FI2Y (P6_3/mmc); HSE06+D3 (remark: without LO-TO splitting); highest phonon wavenumber at q = 0 (without LO–TO splitting) 301 cm⁻¹
Mo-Ir-Al compound MoIr2Al (P4/mmm); r²SCAN (remark: without LO-TO splitting); highest phonon wavenumber at q = 0 (without LO–TO splitting) 376 cm⁻¹
LaRu2P2 (I4/mmm); PET-OMat-S (machine-learned potential) (remark: without LO-TO splitting); highest phonon wavenumber at q = 0 (without LO–TO splitting) 373 cm⁻¹
scandium tin oxide Sc4SnO8 (C2/m); rigid-ion Morse (force field) (remark: doubtful: it relaxed to a cell whose proportions differ from the given one's by over 8%; without LO-TO splitting); highest phonon wavenumber at q = 0 (without LO–TO splitting) 839 cm⁻¹
Zn-Cu-Al compound Zn2CuAl3 (P-3m1); MACE-MPA-0 (machine-learned potential) (remark: without LO-TO splitting); highest phonon wavenumber at q = 0 (without LO–TO splitting) 236 cm⁻¹
ruthenium germanide RuGe2 (C2/m), uniaxial [100] strain of +0.5%; PET-MAD-S 1.6 (machine-learned potential) (remark: without LO-TO splitting); highest phonon wavenumber at q = 0 (without LO–TO splitting) 311 cm⁻¹
Cd2OS (P3m1), at a pressure of 0.5 GPa; SevenNet-l3i5 (machine-learned potential) (remark: without LO-TO splitting); highest phonon wavenumber at q = 0 (without LO–TO splitting) 376 cm⁻¹
Sc-Ag-Ga-Sn compound ScAgGaSn (Pmmm); r²SCAN (remark: without LO-TO splitting); highest phonon wavenumber at q = 0 (without LO–TO splitting) 237 cm⁻¹
barium palladium zinc silicide BaPdZn2Si (I4mm); PBEsol (remark: without LO-TO splitting); highest phonon wavenumber at q = 0 (without LO–TO splitting) 285 cm⁻¹
indium aluminum gallium sulfide In2AlGaS4 (P1); PET-OMAD-S (machine-learned potential) (remark: without LO-TO splitting); highest phonon wavenumber at q = 0 (without LO–TO splitting) 459 cm⁻¹
Ga2SbSe4 (I4/m), in the unit cell of Ga2SbS4; HSE06 (remark: without LO-TO splitting); highest phonon wavenumber at q = 0 (without LO–TO splitting) 297 cm⁻¹
indium titanium carbide InTi2C (R3m); PET-OMat-S (machine-learned potential) (remark: without LO-TO splitting); highest phonon wavenumber at q = 0 (without LO–TO splitting) 631 cm⁻¹
Hg3S3TeZn (Pm); SevenNet-0 (machine-learned potential) (remark: without LO-TO splitting); highest phonon wavenumber at q = 0 (without LO–TO splitting) 251 cm⁻¹
GaCl (C2/m), +2.4% shear strain between [100] and [010]; MACE-MPA-0+D3(BJ) (machine-learned potential) (remark: doubtful: it relaxed to a cell whose proportions differ from the given one's by over 8%; without LO-TO splitting); highest phonon wavenumber at q = 0 (without LO–TO splitting) 327 cm⁻¹
CdSnS3 (R-3), on the lattice of ZnSnS3; rVV10 (remark: without LO-TO splitting); highest phonon wavenumber at q = 0 (without LO–TO splitting) 340 cm⁻¹
O2SScY (P4mm); SevenNet-l3i5+D3(BJ) (machine-learned potential) (remark: without LO-TO splitting); highest phonon wavenumber at q = 0 (without LO–TO splitting) 565 cm⁻¹
half-Heusler GePtTi (F-43m); PET-OMat-S (machine-learned potential) (remark: without LO-TO splitting); highest phonon wavenumber at q = 0 (without LO–TO splitting) 235 cm⁻¹
Ru-Pt compound RuPt3 (P4/mmm); PBEsol (remark: without LO-TO splitting); highest phonon wavenumber at q = 0 (without LO–TO splitting) 220 cm⁻¹
BGaLi2S4 (I-4); MACE-MPA-0+D3(BJ) (machine-learned potential) (remark: without LO-TO splitting); highest phonon wavenumber at q = 0 (without LO–TO splitting) 611 cm⁻¹
RbCdClBr2 (P21/m), -1.5% biaxial strain in the (001) plane; PBEsol (remark: without LO-TO splitting); highest phonon wavenumber at q = 0 (without LO–TO splitting) 250 cm⁻¹
Ir-Pd-Zn compound IrPd3Zn4 (P4/mmm); PBEsol (remark: without LO-TO splitting); highest phonon wavenumber at q = 0 (without LO–TO splitting) 221 cm⁻¹
AsNSr6 (C2/m), uniaxial [100] strain of -3%; HISS (remark: without LO-TO splitting); highest phonon wavenumber at q = 0 (without LO–TO splitting) 292 cm⁻¹
Sr-Ru-Ga compound Sr2RuGa (R3m), (0001)-plane biaxial strain: -1.5%; HSE06 (remark: without LO-TO splitting); highest phonon wavenumber at q = 0 (without LO–TO splitting) 266 cm⁻¹
GeTe3V (R-3); r²SCAN+rVV10 (remark: without LO-TO splitting); highest phonon wavenumber at q = 0 (without LO–TO splitting) 289 cm⁻¹
CuAl (Pm-3m), +1.6% biaxial strain in the (001) plane; HISS (remark: without LO-TO splitting); highest phonon wavenumber at q = 0 (without LO–TO splitting) 250 cm⁻¹
InGa2P3 (I-4m2); PET-MAD-S 1.6 (machine-learned potential) (remark: without LO-TO splitting); highest phonon wavenumber at q = 0 (without LO–TO splitting) 360 cm⁻¹
MgCdTeS (Pm), +3.6% shear strain between [001] and [010]; PBEsol (remark: without LO-TO splitting); highest phonon wavenumber at q = 0 (without LO–TO splitting) 336 cm⁻¹
CuC2N3 (copper(I) dicyanamide) (Cmcm); r²SCAN+D3(BJ) (remark: without LO-TO splitting); highest phonon wavenumber at q = 0 (without LO–TO splitting) 2404 cm⁻¹ [experiment: highest zone-centre phonon 2294 cm⁻¹ (powder, Raman and infrared spectroscopy)]
Cr-Fe-Pt compound CrFe4Pt (F-43m); HSE06 (remark: without LO-TO splitting); highest phonon wavenumber at q = 0 (without LO–TO splitting) 409 cm⁻¹
Nb-Ni compound NbNi (P4/mmm); PBEsol (remark: without LO-TO splitting); highest phonon wavenumber at q = 0 (without LO–TO splitting) 241 cm⁻¹
HgIn4SeTe2 (P2/m), at a pressure of 2 GPa; r²SCAN (remark: without LO-TO splitting); highest phonon wavenumber at q = 0 (without LO–TO splitting) 133 cm⁻¹
Mg3S3Se2Zn2 (R3m), at a pressure of 3 GPa; PBEsol (remark: without LO-TO splitting); highest phonon wavenumber at q = 0 (without LO–TO splitting) 400 cm⁻¹